Formula	Space group	System	lab value	Method	Remark	Result
Rb<sub>2</sub>CaCl<sub>4</sub>	I4/mmm, No. 139	-	-	DFT-PBEsol	-	effective mass of electrons 0.44 m_0
stannite Ag<sub>2</sub>CdGeSe<sub>4</sub>	-	-	-	PET-MAD-S 1.6 (machine-learned potential)	-	compression modulus 49 GPa
InVO<sub>2</sub>	R-3m, No. 166	+3% [0001]/[1-100] shear strain	-	DFT-HSE06	-	density of states within about 0.2 eV of the Fermi energy 0.033 states/eV per atom; spin polarization around the Fermi energy -24.76 %; largest atomic spin magnetic moment 1.668 μB; E(ε) − E(0) 1.589 meV per atom; shear stress component 1.283 GPa
AlB<sub>3</sub>N<sub>4</sub>	P-4m2, No. 115	+1.5% [110] uniaxial strain	-	GFN1-xTB (tight binding)	-	volume per atom 7.2 Å3/atom
GaAl4As5	Imm2	-	-	PET-MAD-S 1.6 (machine-learned potential)	-	θ<sub>D</sub> from the mean sound velocity 367.4 K
TaMoZnPt	Pmmm, No. 47	-	-	PBEsol+DMFT	-	largest lasting magnetic moment of any d shell in the paramagnetic regime 0.184 μB; largest instantaneous d-shell magnetic moment 1.741 μB; quasiparticle mass enhancement 1.106
ordered MgAsS<sub>2</sub>Br<sub>0.5</sub>Cl<sub>0.5</sub>	Cm, No. 8	-	-	DFT-r2SCAN	-	static ε<sub>r</sub> 16.9
LaLuScAg3	I4/mmm	-	-	DFT-HSE06	-	volume per atom 23.5 Å3/atom
ordered AuGaSe<sub>1.5</sub>Te<sub>0.5</sub>	R3m, No. 160	-	-	r2SCAN+D3(BJ)	-	enthalpy of formation -0.10 eV atom⁻¹
Zn<sub>4</sub>Hg<sub>2</sub>Se<sub>4</sub>TeS	Cm, No. 8	-	-	DFT-r2SCAN	without LO-TO splitting	highest Γ-point phonon frequency 264 1/cm
CaBiO<sub>3</sub>	R3, No. 146	at 5 gigapascals	-	r2SCAN+D3(BJ)-ATM	-	volume per atom 14.0 Å3/atom
NiZrF<sub>6</sub>	Fm-3m, No. 225	biaxially strained by +1.5% in the (001) plane	-	DFT-r2SCAN	-	lowest zone-center optical phonon frequency (negative if imaginary) 34.30 1/cm
LiAgGa2Se4	I-4	-	-	DFT-HSE06	-	effective mass of electrons 0.18 m_0
YLu<sub>3</sub>Sb<sub>2</sub>Te<sub>2</sub>	Cm, No. 8	-	-	DFT-HSE06	-	calculated bandgap 0.00 eV
V<sub>9</sub>Ti<sub>2</sub>Re	Cmmm, No. 65	+3% biaxial (010) strain at constant perpendicular cell length	-	PET-OMat-S (machine-learned potential)	-	E(ε) − E(0) 25.74 meV per atom; avg. in-plane stress (+ = tension) 9.313 GPa
MgCoSb	F-43m	-	-	DFT-HSE06	-	calculated bandgap 0.00 eV
Cu<sub>2</sub>CdSnSe<sub>3</sub>Te	Cm, No. 8	-1.5% biaxial (010) strain at constant perpendicular cell length	-	DFT-PBEsol	without LO-TO splitting	highest Γ-point phonon frequency 227 1/cm
Fr<sub>2</sub>NaAlF<sub>6</sub>	Fm-3m, No. 225	-	-	DFT-HSE06	-	calculated density 5.887 g/cm^3; mean NN distance 2.174 Å; cell parameter a 8.829 Å; average distance from the Al site to its 6 nearest neighbors 1.841 Å
Ge	C2/m, No. 12	-	Ge (diamond, Fd-3m): highest zone-centre phonon 300.6 cm⁻¹ (Raman)	DFT-r2SCAN	without LO-TO splitting	highest Γ-point phonon frequency 310 1/cm
Ti<sub>2</sub>Ni<sub>5</sub>Pd	C222, No. 21	-	-	LAK	-	density of states within about 0.4 eV of the Fermi energy 0.875 states/eV per atom
BaCuGaGe<sub>2</sub>	I-4m2, No. 119	-	-	PET-MAD-S 1.6 (machine-learned potential)	without LO-TO splitting	highest Γ-point phonon frequency 202 1/cm
Ga<sub>5</sub>N<sub>4</sub>Sb	Imm2, No. 44	-	-	GFN1-xTB (tight binding)	doubtful: the cell isn't fully relaxed	volume per atom 14.9 Å3/atom
TaTiB<sub>4</sub>	Pmmm, No. 47	superlattice with a 1 + 1 repeat	-	PBEsol+DMFT	-	largest lasting magnetic moment of any d shell in the paramagnetic regime 0.057 μB; largest instantaneous d-shell magnetic moment 1.558 μB; quasiparticle mass enhancement 1.054
AgRhF<sub>4</sub>	Cmmm, No. 65	-	-	r2SCAN+D3(BJ)	-	cell parameter a 7.449 Å; unit-cell parameter b 7.525 Å; lattice constant c 3.105 Å; calculated density 5.472 g/cm^3; mean NN distance 2.046 Å
ordered AgI<sub>0.5</sub>Cl<sub>0.5</sub>	P4/mmm, No. 123	-	-	DFT-PBEsol	-	volume per atom 23.8 Å3/atom
scheelite-type YVO4	I41/a	-3% biaxial strain in the (100) plane, other dimensions held	unstrained YVO4 (I41/amd): static permittivity 9.9 (polycrystal, microwave dielectric measurement)	DFT-r2SCAN	-	static ε<sub>r</sub> 14.8
TaZr2Mo5	I4/mmm	-	-	PET-OMAD-S (machine-learned potential)	-	volume per atom 16.8 Å3/atom
NaAg<sub>2</sub>PoF	P4/mmm, No. 123	-	-	DFT-r2SCAN	doubtful: the cell and its end members may not have kept one structure	E<sub>mix</sub> (ref. Na<sub>3</sub>PoF and Ag<sub>3</sub>PoF, both Pm-3m) -23.56 meV per atom
LuAsO4	I41/amd	-	a = 6.949, c = 6.23 Å (diffraction)	DFT-r2SCAN	-	calculated density 6.847 g/cm^3; mean NN distance 1.788 Å; cell parameter a 6.976 Å; lattice constant c 6.257 Å
chalcopyrite CdGeAs<sub>2</sub>	-	-	-	DFT-HSE06	-	volume per atom 25.3 Å3/atom
Pt<sub>3</sub>Zn<sub>2</sub>Sb	P-3m1, No. 164	-	-	SevenNet-l3i5 (machine-learned potential)	-	volume per atom 16.6 Å3/atom
CaLaZnNbO<sub>6</sub>	P1, No. 1	-	-	SevenNet-0 (machine-learned potential)	-	compression modulus 132 GPa